Simulation summary

| Compound | Symmetry | Case | Theory | Remark | Result | measured |
|---|---|---|---|---|---|---|
| CaY2O2 | I4/mmm | - | BEEF-vdW | - | DOS near EF (about ±0.2 eV) 0.612 states/eV per atom | - |
| Al4Se5S | Cm | - | PBEsol | doubtful: it relaxed to a cell whose proportions differ from the given one's by over 8% | ΔEf -0.84 eV per atom | - |
| IrSi(010) surface | P2_1/c | 20.5 Å thick layer | optB88-vdW | - | E_vac − EF 5.07 eV | IrSi (Pnma): work function 5.08 eV (photoemission in UHV) |
| RhZr2Mg | P4mm | - | PET-OMAD-S (machine-learned potential) | - | lowest Γ-point phonon frequency excluding acoustic modes (imaginary reported as negative) 122.6 cm⁻¹ | - |
| RhRuBaP2(100) surface | I-4m2 | 7.9 Å thick layer | LDA | - | DOS near EF (about ±0.2 eV) 0.640 states/eV per atom | - |
| HfY2C3 | C2/m | - | r2SCAN | - | atomic volume 14.9 Å3/atom | - |
| Pt4SrP6 | C2/c | Si_P (site 3 of 3), 1 of 24 replaced | r2SCAN | - | energy of substitution 0.99 eV | - |
| zinc-blende CdS | F-43m | Ti substituting for Cd, 1 in 16 | PBEsol+SOC | doubtful: the moment doesn't fit the electron count, so bands are partly filled on this k-mesh | total magnetic moment per cell 1.899 Bohr magnetons; largest local magnetic moment (spin contribution) 1.340 Bohr magnetons; maximum on-site orbital magnetic moment (absolute value) 0.037 Bohr magnetons | - |
| ZrHf3S5Te3 | P3m1 | Br_Te (site 3 of 3), 1 of 12 replaced | r²SCAN+D3(BJ) | - | DOS near EF (about ±0.4 eV) 0.270 states/eV per atom | - |
| AgRhMg5 | P4/mmm | Pb_Ag, 1 of 4 replaced | LAK | - | DOS near EF (about ±0.4 eV) 0.377 states/eV per atom | - |
| Al4AgLaGe2 | R-3m | - | PBEsol | - | DOS near EF (about ±0.4 eV) 0.269 states/eV per atom | - |
| Ag3Al7 | C2/m | (110) surface, 11.5 Å film | LDA | doubtful: it includes the strain energy of another functional's geometry | surface energy per unit area 1.07 J/m^2 | - |
| VNbB(100) surface | I4/mmm | 8.2 Å thick layer | r2SCAN | - | E_vac − EF 3.97 eV | - |
| MoHfO4(110) surface | I4_1/amd | 7.0 Å thick layer | r²SCAN+D3(BJ)-ATM | - | computed band-gap energy 1.37 eV | - |
| Rh3Ga2Al2 | R-3m | - | HSE06 | - | DOS near EF (about ±0.4 eV) 0.339 states/eV per atom | - |
| AlGaBAs3 | Imm2 | - | PBEsol | - | compression modulus 86 GPa | - |